{"formula": "orthorhombic Ta5 W3", "sg": "Cmm2", "xc": "PET-OMat-S (machine-learned potential)", "shear modulus (Hill average) [GPa]": 59.97, "Young's modulus (Hill average) [GPa]": 164.8, "Poisson's ratio (Hill average)": 0.374, "longitudinal speed of sound in a polycrystal [km/s]": 4.140, "transverse speed of sound in a polycrystal [km/s]": 1.857, "elastic Debye temperature [K]": 240.8}
{"formula": "tetragonal hafnium germanate", "sg": "I4̄m2", "xc": "WC", "shear modulus (Hill average) [GPa]": 53.75, "Young's modulus (Hill average) [GPa]": 146.3, "elastic constant C11 [GPa]": 314.5, "elastic constant C12 [GPa]": 95.55, "elastic constant C13 [GPa]": 133.3}
{"formula": "cubic palladium", "sg": "Fm3̄m", "xc": "PET-MAD-S 1.6 (machine-learned potential)", "shear modulus (Hill average) [GPa]": 39.28, "Young's modulus (Hill average) [GPa]": 109.6, "elastic constant C11 [GPa]": 199.1, "elastic constant C12 [GPa]": 161.8, "elastic constant C44 [GPa]": 64.27, "measured": "shear modulus = 48 GPa (polycrystal, 298 K), Young's modulus = 121 GPa, C11 = 227.1 GPa (single crystal, 300 K), C12 = 176.04 GPa (single crystal, 300 K), C44 = 71.7 GPa (fcc, 298 K)"}
{"formula": "2H-copper indium oxide", "sg": "P6₃/mmc", "xc": "PBE", "shear modulus (Hill average) [GPa]": 36.23, "Young's modulus (Hill average) [GPa]": 98.75, "elastic constant C11 [GPa]": 162.9, "elastic constant C12 [GPa]": 68.32, "elastic constant C13 [GPa]": 93.12}
{"formula": "Cd2SeTe", "sg": "P3m1", "xc": "Stillinger-Weber (force field)", "shear modulus (Hill average) [GPa]": 24.31, "Young's modulus (Hill average) [GPa]": 62.29, "energy relative to the P-4m2 structure [meV/atom]": 6.38}
{"formula": "rhombohedral perovskite lanthanum aluminate", "xc": "PBE", "shear modulus (Hill average) [GPa]": 62.88, "Young's modulus (Hill average) [GPa]": 169.0, "elastic constant C11 [GPa]": 288.7, "elastic constant C12 [GPa]": 163.9, "elastic constant C13 [GPa]": 85.16, "measured": "C11 = 337 GPa (Brillouin scattering and ultrasound), C12 = 151 GPa (Brillouin scattering and ultrasound), C13 = 93 GPa (Brillouin scattering and ultrasound)"}
{"formula": "orthorhombic As1 In3 P1 Sb1", "sg": "Imm2", "xc": "MACE-MPA-0 (machine-learned potential)", "shear modulus (Hill average) [GPa]": 20.50, "Young's modulus (Hill average) [GPa]": 54.29, "Poisson's ratio (Hill average)": 0.324, "Vickers hardness (empirical estimate) [GPa]": 3.096, "longitudinal speed of sound in a polycrystal [km/s]": 3.904, "transverse speed of sound in a polycrystal [km/s]": 1.992}
{"formula": "trigonal Hf3 S4 Se2", "sg": "P3̄m1", "xc": "SevenNet-0+D3(BJ) (machine-learned potential)", "shear modulus (Hill average) [GPa]": 24.82, "Young's modulus (Hill average) [GPa]": 62.52, "elastic constant C11 [GPa]": 122.3, "elastic constant C12 [GPa]": 35.86, "elastic constant C13 [GPa]": 17.67, "elastic constant C33 [GPa]": 48.48}
{"formula": "cubic calcium stannate", "sg": "Pm3̄m", "case": "in the SrSnO₃ lattice", "xc": "optB88-vdW", "shear modulus (Hill average) [GPa]": 78.03, "Young's modulus (Hill average) [GPa]": 191.8, "elastic constant C11 [GPa]": 238.2, "elastic constant C12 [GPa]": 57.73, "elastic constant C44 [GPa]": 70.81, "measured": "unstrained CaSnO3 (Pnma): shear modulus = 88 GPa (powder, ultrasonic interferometry)"}
{"formula": "rhombohedral ordered HgSe₀.₂Te₀.₈", "sg": "R3m", "xc": "PET-OMAD-S (machine-learned potential)", "shear modulus (Hill average) [GPa]": 11.38, "Young's modulus (Hill average) [GPa]": 31.33, "elastic constant C11 [GPa]": 62.37, "elastic constant C12 [GPa]": 34.43, "elastic constant C13 [GPa]": 29.51, "elastic constant C33 [GPa]": 67.49}
{"formula": "wurtzite AlN", "sg": "P63mc", "xc": "LDA", "shear modulus (Hill average) [GPa]": 123.8, "Young's modulus (Hill average) [GPa]": 310.9, "elastic constant C11 [GPa]": 396.9, "elastic constant C12 [GPa]": 144.9, "elastic constant C13 [GPa]": 113.2, "measured": "shear modulus = 130 GPa, Young's modulus = 310 GPa (ceramic, 99.8% pure), C11 = 410 GPa, C12 = 149 GPa, C13 = 100 GPa"}
{"formula": "tetragonal Li2 P1 Pb1 Sb1", "sg": "P4mm", "xc": "PET-MAD-S 1.6 (machine-learned potential)", "shear modulus (Hill average) [GPa]": 7.69, "Young's modulus (Hill average) [GPa]": 21.59, "elastic constant C11 [GPa]": 62.19, "elastic constant C12 [GPa]": 28.66, "elastic constant C13 [GPa]": 26.89, "elastic constant C33 [GPa]": 49.77}
{"formula": "tetragonal Ba2 O6 Sn1 Zr1", "sg": "P4/mmm", "xc": "rigid-ion Morse (force field)", "shear modulus (Hill average) [GPa]": 99.10, "Young's modulus (Hill average) [GPa]": 248.2, "elastic constant C11 [GPa]": 325.0, "elastic constant C12 [GPa]": 88.80, "elastic constant C13 [GPa]": 90.37, "elastic constant C33 [GPa]": 315.0}
{"formula": "monoclinic Fe4 La1 Si4 Ta1", "sg": "C2/m", "xc": "SevenNet-0 (machine-learned potential)", "shear modulus (Hill average) [GPa]": 51.98, "Young's modulus (Hill average) [GPa]": 142.1}
{"formula": "Hf3Nb3SnSb", "sg": "R3", "xc": "PET-OMat-S (machine-learned potential)", "shear modulus (Hill average) [GPa]": 37.63, "Young's modulus (Hill average) [GPa]": 102.7, "elastic constant C11 [GPa]": 171.9, "elastic constant C12 [GPa]": 95.10, "elastic constant C13 [GPa]": 108.7, "elastic constant C33 [GPa]": 171.7}
{"formula": "monoclinic ordered Ge₁.₅Si₁.₅N₄", "sg": "C2", "xc": "SevenNet-0 (machine-learned potential)", "shear modulus (Hill average) [GPa]": 114.2, "Young's modulus (Hill average) [GPa]": 292.2, "Poisson's ratio (Hill average)": 0.279, "Vickers hardness (empirical estimate) [GPa]": 17.25, "longitudinal speed of sound in a polycrystal [km/s]": 8.974, "transverse speed of sound in a polycrystal [km/s]": 4.970}
{"formula": "Rb2Ca2AsSb", "sg": "P4mm", "xc": "LDA", "shear modulus (Hill average) [GPa]": 11.37, "Young's modulus (Hill average) [GPa]": 29.24, "elastic constant C11 [GPa]": 45.61, "elastic constant C12 [GPa]": 5.61, "elastic constant C13 [GPa]": 16.16}
{"formula": "HfZr2Ti2N5", "sg": "Immm", "xc": "PET-OMat-S (machine-learned potential)", "shear modulus (Hill average) [GPa]": 134.8, "Young's modulus (Hill average) [GPa]": 343.1}
{"formula": "cubic Ga4 N3 P1", "sg": "P4̄3m", "case": "in the Al₄PN₃ lattice", "xc": "PET-OMAD-S (machine-learned potential)", "shear modulus (Hill average) [GPa]": 77.61, "Young's modulus (Hill average) [GPa]": 203.6, "elastic constant C11 [GPa]": 247.7, "elastic constant C12 [GPa]": 146.0, "elastic constant C44 [GPa]": 103.0, "Poisson's ratio (Hill average)": 0.311}
{"formula": "tetragonal ordered Mg₀.₇₅Zn₀.₂₅O", "sg": "P4/mmm", "xc": "PBE", "shear modulus (Hill average) [GPa]": 102.8, "Young's modulus (Hill average) [GPa]": 252.7, "energy relative to the Cmmm structure [meV/atom]": 1.14}
{"formula": "L12 FePd₃", "xc": "EAM (force field)", "shear modulus (Hill average) [GPa]": 58.63, "Young's modulus (Hill average) [GPa]": 160.0, "elastic constant C11 [GPa]": 242.1, "elastic constant C12 [GPa]": 174.0, "elastic constant C44 [GPa]": 84.29, "Poisson's ratio (Hill average)": 0.364, "measured": "C11 = 206 GPa (L12 ordered (Cu3Au type), 80 K), C44 = 90 GPa (L12 ordered (Cu3Au type), 80 K)"}
{"formula": "tetragonal Cl1 I1 Na6 O2", "sg": "P4/mmm", "xc": "MACE-MPA-0 (machine-learned potential)", "shear modulus (Hill average) [GPa]": 21.84, "Young's modulus (Hill average) [GPa]": 52.50, "elastic constant C11 [GPa]": 56.87, "elastic constant C12 [GPa]": 16.37, "elastic constant C13 [GPa]": 15.44, "elastic constant C33 [GPa]": 56.08}
{"formula": "Hg4SSe3", "sg": "Cm", "xc": "MACE-MPA-0 (machine-learned potential)", "shear modulus (Hill average) [GPa]": 12.39, "Young's modulus (Hill average) [GPa]": 33.79}
{"formula": "tetragonal Ge2 La1 O6 Rb1", "sg": "P4/mmm", "xc": "MACE-MPA-0 (machine-learned potential)", "shear modulus (Hill average) [GPa]": 106.6, "Young's modulus (Hill average) [GPa]": 261.9, "elastic constant C11 [GPa]": 265.9, "elastic constant C12 [GPa]": 106.0, "elastic constant C13 [GPa]": 112.7, "elastic constant C33 [GPa]": 253.5}